1. orthorhombic GaAlAs2 (Pmc2_1): LDA (remark: doubtful: it includes the strain energy of another functional's geometry) heat of formation -0.40 eV/atom
2. monoclinic Hg3Zn5S8 (Pm), ε = +3% along [010], all other strain components zero: LDA calculated energy band gap 0.70 eV
3. tetragonal Rb3SbSe4 (I-42m): PW91 (remark: doubtful: it includes the strain energy of another functional's geometry) heat of formation -0.79 eV/atom
4. SnPb3SSe2Te (Pmmm): PBEsol calculated energy band gap 0.00 eV
5. AuIn2Sb2 (P-3m1), at 2 GPa: PET-MAD-S 1.6 (machine-learned potential) volume per atom 24.4 Å^3/atom
6. Sr2SbNbTe6 (P-3m1): PBEsol density 5.652 g cm⁻³, ⟨d_NN⟩ 2.962 Å, length of lattice vector a 7.379 Å, lattice constant c 7.200 Å, ⟨d_NN⟩ (Sr site, 12-fold coordination) 3.843 Å
7. triclinic Li2H6SeSO10 (P1), +0.8% (010) biaxial strain: PBEsol (remark: doubtful) m_h* (harmonic average over directions) 4.425 m0
8. rhombohedral Bi2Te2S (R3m): LDA calculated energy band gap 0.51 eV [observed: Bi2Te2S (R-3m): band gap 0.22 eV (polycrystal, from the Seebeck coefficient against temperature)]
9. orthorhombic VTaO4 (Cmmm): PBE density 7.255 g cm⁻³, ⟨d_NN⟩ 2.003 Å, length of lattice vector a 6.617 Å, unit-cell parameter b 6.743 Å, lattice constant c 3.035 Å, shortest V nearest-neighbor distance 2.007 Å
10. beta-MnB, +4.5% (001) biaxial strain: PBEsol (remark: doubtful) total energy per atom referenced to zero strain 53.72 meV atom⁻¹
11. trigonal Cd3S2Se (P3m1): B3LYP calculated energy band gap 1.81 eV
12. Sn2GeMgO4, two-dimensional (2D) nanosheet: PBE (remark: doubtful) electron affinity 2.10 eV
13. orthorhombic MoNiCuAl (Pmmm): rSCAN volume per atom 12.9 Å^3/atom
14. monoclinic Cd3ZnSSe3 (Pm), +0.8% (001) biaxial strain: PBE0@PBE calculated energy band gap 2.17 eV
15. NbSiC2 (P63mc): PBEsol density of states N(E) averaged over approximately E_F ± 0.2 eV 0.429 states/eV per atom
16. tetragonal GeSiO4 (P-42_1m): HSE06@PBE calculated minimum direct energy gap 4.552 eV
17. LuNbP2I2 (Pm), +3% biaxial strain in the (100) plane: MACE-MPA-0+D3(BJ) (machine-learned potential) volume per atom 29.5 Å^3/atom
18. Pb4ZnSe5 (I4/mmm): LDA heat of formation -0.49 eV/atom
19. rhombohedral HfSi4C5 (R3m): rev-vdW-DF2 (remark: doubtful) m_h* (harmonic average over directions) 1.469 m0
20. TaNbS5 (Pm): PBE density 4.162 g cm⁻³, ⟨d_NN⟩ 2.391 Å, length of lattice vector a 4.913 Å, unit-cell parameter b 4.764 Å, lattice constant c 7.793 Å, conventional unit cell angle β 108.3 degrees
21. MoSSe (P63mc), +1.6% biaxial strain in the (0001) plane: rev-vdW-DF2 total energy per atom referenced to zero strain 7.140 meV atom⁻¹, mean in-plane stress (negative in compression) 3.589 GPa
22. monoclinic PtNi3Ge2Si2 (Pm): r2SCAN density of states N(E) averaged over approximately E_F ± 0.2 eV 0.288 states/eV per atom
23. tetragonal TaIrAl2 (I-4m2): SCAN (remark: doubtful: it includes the strain energy of another functional's geometry) heat of formation -0.56 eV/atom
24. cubic Cd2SrIrO6 (Fm-3m): MACE-MPA-0 (machine-learned potential) volume per atom 15.5 Å^3/atom
25. tetragonal FeGa2Te4 (P-42m), under an applied pressure of 1.5 GPa: PBEsol density of states N(E) averaged over approximately E_F ± 0.4 eV 0.462 states/eV per atom, highest spin moment of any atom 2.893 μ_B
26. Ni2CuSn (P3m1): PBE heat of formation -0.10 eV/atom
27. hexagonal close-packed Ir, under biaxial strain of +3% in the (11-20) plane, other dimensions fixed: MEAM (force field) total energy per atom referenced to zero strain 64.22 meV atom⁻¹, mean in-plane stress (negative in compression) 22.33 GPa
28. ilmenite CdTiO3 (R-3): r2SCAN (remark: without LO-TO splitting) maximum zone-center phonon frequency (no LO-TO splitting) 693 cm-1 [observed: highest zone-centre phonon 694 cm⁻¹ (powder, Raman spectroscopy)]
29. In4GaP5 (Imm2), -3.6% uniaxial strain along [001], other dimensions held: LAK m_h* (harmonic average over directions) 0.268 m0
30. Pt5Ni3Ge2Si6 (Pm), +1.2% uniaxial strain along [100]: PBE density of states N(E) averaged over approximately E_F ± 0.4 eV 0.279 states/eV per atom, total energy per atom referenced to zero strain 0.843 meV atom⁻¹, σ_uniaxial (tensile > 0) 1.631 GPa
31. Al4TeSeS2, two-dimensional (2D) nanosheet: B3LYP+D3(BJ)-ATM (remark: doubtful) electron affinity 3.27 eV
32. trirutile Fe2TeO6: PBE+U heat of formation -1.65 eV/atom